First-principles data

When YAsO4 (I41/amd) is measured, the volume is 12.40 Å³/atom (diffraction). When chernovite (YAsO4) is calculated with PBEsol, the atomic volume is 13 Å3/atom.

Experimentally, WSe2 (P63/mmc) has a volume of 20.15 Å³/atom (diffraction). When 2H-WSe2 is calculated with PBE, the atomic volume is 24 Å3/atom.

As measured, CsSnI3 (Pnma) has a volume of 43.59 Å³/atom (300 K, diffraction). We ran SCAN on yellow-phase CsSnI3 in Pnma and found that its atomic volume is 45 Å3/atom.

We ran LAK on TlBiTe2 in R-3m and found that its atomic volume is 39 Å3/atom.

When BaLa2In2S7 in Pbam is calculated with LAK, the atomic volume is 26 Å3/atom.

In experiments on Nd2Ti2O7 (P21), the volume is 12.25 Å³/atom (diffraction). When monoclinic Nd2Ti2O7 in P21 is calculated with BLYP, the atomic volume is 13 Å3/atom.

When ZrSeS in P3m1 is calculated with HSE06+D3, the atomic volume is 23 Å3/atom.

Experimentally, Sr2CaWO6 (P21/c) has a volume of 13.84 Å³/atom (293 K, diffraction). When double perovskite Sr2CaWO6 in P21/c is calculated with BLYP, the atomic volume is 15 Å3/atom.

Experiment gives Dy (P63/mmc) a volume of 31.53 Å³/atom (49 K, diffraction). When hcp Dy in P63/mmc is calculated with PBE+D3, the atomic volume is 30 Å3/atom.

When AgAlS2 (I-42d) is measured, the volume is 20.80 Å³/atom (diffraction). When chalcopyrite AgAlS2 in I-42d is calculated with r²SCAN-L, the atomic volume is 21 Å3/atom.

Experiment gives HgIn2S4 (Fd-3m) a volume of 22.57 Å³/atom (diffraction). When HgIn2S4 thiospinel is calculated with PBE, the atomic volume is 24 Å3/atom.

In experiments on BiTaO4 (Pnna), the volume is 13.72 Å³/atom (diffraction). We ran HSE06 on BiTaO4 in Pnna and found that its atomic volume is 14 Å3/atom.

When LaAl in Cmcm is calculated with PBEsol, the atomic volume is 25 Å3/atom.

Measurements on Tl2Hg3Te4 (C2/c) find a volume of 31.42 Å³/atom (293 K, diffraction). We ran HSE06 on Tl2Hg3Te4 in C2/c and found that its atomic volume is 35 Å3/atom.

Measurements on PtHg (P4/mmm) find a volume of 16.88 Å³/atom (diffraction). When L10 PtHg is calculated with r²SCAN0, the atomic volume is 17 Å3/atom.

In the lab, CaAl2 (Fd-3m) shows a volume of 21.49 Å³/atom (diffraction). When cubic Laves phase CaAl2 is calculated with PBE, the atomic volume is 21 Å3/atom.